rVV10 run on h-LuMnO3 (P63cm) finished: elastic constant C33 = 333 GPa, elastic constant C44 = 92.6 GPa, elastic constant C66 = 54.7 GPa
vdW-DF-cx run on thiospinel ZnCr2S4 finished: elastic constant C33 = 137 GPa, elastic constant C44 = 44.1 GPa, elastic constant C66 = 44.1 GPa
AM05 run on antifluorite Mg2Sn (Fm-3m) finished: elastic constant C33 = 76.4 GPa, elastic constant C44 = 33.0 GPa, elastic constant C66 = 33.0 GPa; vs experiment: C44 36.6 GPa (300 K)
optB86b-vdW run on Al2 Co3 O12 Si3 (Ia-3d) finished: elastic constant C33 = 298 GPa, elastic constant C44 = 85.7 GPa, elastic constant C66 = 85.7 GPa
optB86b-vdW run on Ba (Im-3m) finished: elastic constant C33 = 12.9 GPa, elastic constant C44 = 11.1 GPa, elastic constant C66 = 11.1 GPa; vs experiment: C44 9.5 GPa (300 K, inelastic neutron scattering)
optB88-vdW run on NaVSi2O6 pyroxene finished: elastic constant C33 = 262 GPa, elastic constant C44 = 60.4 GPa, elastic constant C66 = 93.3 GPa
RPBE run on helvine (Be3Mn4Si3O12S) finished: elastic constant C33 = 152 GPa, elastic constant C44 = 51.8 GPa, elastic constant C66 = 51.8 GPa
r²SCAN+D3 run on CaCu5-type LaNi5 (P6/mmm) finished: elastic constant C33 = 293 GPa, elastic constant C44 = 69.6 GPa, elastic constant C66 = 53.7 GPa; vs experiment: C33 230 GPa (hexagonal), C44 59.9 GPa (hexagonal)
vdW-DF3-opt2 run on 2H-MoSe2 (P63/mmc) finished: elastic constant C33 = 52.9 GPa, elastic constant C44 = 17.8 GPa, elastic constant C66 = 68.5 GPa; vs experiment: C33 54.9 GPa (femtosecond pump-probe), C44 17.75 GPa (Raman spectroscopy), C66 71 GPa (single crystal, micro-Brillouin light scattering)
r²SCAN0 run on c-BN finished: elastic constant C33 = 866 GPa, elastic constant C44 = 495 GPa, elastic constant C66 = 495 GPa; vs experiment: C44 480 GPa
vdW-DF2 run on Cs2AgBiCl6 double perovskite (Fm-3m) finished: elastic constant C33 = 39.8 GPa, elastic constant C44 = 7.2 GPa, elastic constant C66 = 7.2 GPa; vs experiment: C44 8.55 GPa (single crystal, 293 K, Brillouin light scattering)
vdW-DF-cx run on Ba4Ru3O10 (Cmce) finished: elastic constant C33 = 169 GPa, elastic constant C44 = 49.1 GPa, elastic constant C66 = 44.5 GPa
hybrid DFT (HSE06) run on chalcopyrite CuInSe2 finished: elastic constant C33 = 77.9 GPa, elastic constant C44 = 33.6 GPa, elastic constant C66 = 32.7 GPa
vdW-DF2 run on infinite-layer LaNiO2 finished: elastic constant C33 = 225 GPa, elastic constant C44 = 29.9 GPa, elastic constant C66 = 72.9 GPa
revPBE+D3 run on fluorite CaF2 finished: elastic constant C33 = 152 GPa, elastic constant C44 = 28.2 GPa, elastic constant C66 = 28.2 GPa; vs experiment: C44 33.7 GPa (cubic, single crystal), C66 33.8 GPa (fluorite, single crystal)
DFT (PBEsol) run on kagome-staircase Ni3V2O8 finished: elastic constant C33 = 234 GPa, elastic constant C44 = 60.7 GPa, elastic constant C66 = 65.0 GPa
RPBE run on wurtzite InN finished: elastic constant C33 = 194 GPa, elastic constant C44 = 46.7 GPa, elastic constant C66 = 53.0 GPa; vs experiment: InN (P63mc): C33 265 GPa (film, grazing-incidence inelastic x-ray scattering), C44 55 GPa (film, grazing-incidence inelastic x-ray scattering), C66 58 GPa (film, grazing-incidence inelastic x-ray scattering)
AM05 run on orthorhombic PbHfO3 (Pbam) finished: elastic constant C33 = 253 GPa, elastic constant C44 = 71.8 GPa, elastic constant C66 = 84.5 GPa
r²SCAN+D3 run on LiCaAlF6 (LiCAF) finished: elastic constant C33 = 114 GPa, elastic constant C44 = 55.5 GPa, elastic constant C66 = 40.1 GPa
hybrid DFT (HSE06) run on YCu2 (Imma) finished: elastic constant C33 = 117 GPa, elastic constant C44 = 17.2 GPa, elastic constant C66 = 4.6 GPa
optB86b-vdW run on tetragonal WSi2 (I4/mmm) finished: elastic constant C33 = 534 GPa, elastic constant C44 = 200 GPa, elastic constant C66 = 203 GPa; vs experiment: C33 552.3 GPa, C44 211.6 GPa, C66 217.5 GPa
SCAN run on pyrite-type MnS2 finished: elastic constant C33 = 131 GPa, elastic constant C44 = 38.2 GPa, elastic constant C66 = 38.2 GPa
revPBE+D3 run on Co3O4 (Fd-3m) (remark: D3 may have made this false) finished: elastic constant C33 = 299 GPa, elastic constant C44 = 90.9 GPa, elastic constant C66 = 90.9 GPa
hybrid DFT (HSE06) run on C15 ZrMo2 finished: elastic constant C33 = 286 GPa, elastic constant C44 = 76.1 GPa, elastic constant C66 = 76.1 GPa
BEEF-vdW run on Ta2AlC MAX phase (P63/mmc) finished: elastic constant C33 = 333 GPa, elastic constant C44 = 154 GPa, elastic constant C66 = 112 GPa
PBE0 run on rutile ZnF2 finished: elastic constant C33 = 201 GPa, elastic constant C44 = 37.5 GPa, elastic constant C66 = 81.9 GPa; vs experiment: C33 192.2 GPa, C44 39.5 GPa, C66 80.7 GPa
r²SCANh run on Cl4 Cs2 Cu1 (Pnma) finished: elastic constant C33 = 24.1 GPa, elastic constant C44 = 1.5 GPa, elastic constant C66 = 4.2 GPa
vdW-DF-cx run on Cr1 O2 Pd1 (R-3m) finished: elastic constant C33 = 539 GPa, elastic constant C44 = 48.3 GPa, elastic constant C66 = 57.9 GPa
LAK run on CsCl-type CsBr (Pm-3m) finished: elastic constant C33 = 34.0 GPa, elastic constant C44 = 9.5 GPa, elastic constant C66 = 9.5 GPa; vs experiment: C44 7.5 GPa (CsCl type, single crystal, 298 K)
MS2 run on Ga5 O12 Y3 (Ia-3d) finished: elastic constant C33 = 277 GPa, elastic constant C44 = 89.2 GPa, elastic constant C66 = 89.2 GPa; vs experiment: C44 95.5 GPa (garnet)
r²SCANh run on hcp Y (P63/mmc) finished: elastic constant C33 = 96.0 GPa, elastic constant C44 = 29.7 GPa, elastic constant C66 = 29.3 GPa; vs experiment: C33 79.8 GPa (hexagonal, single crystal, 75 K), C44 24.31 GPa (hcp, single crystal, 300 K), C66 24.7 GPa
DFT (PBE) run on Si2 Zr1 (Cmcm) finished: elastic constant C33 = 276 GPa, elastic constant C44 = 104 GPa, elastic constant C66 = 108 GPa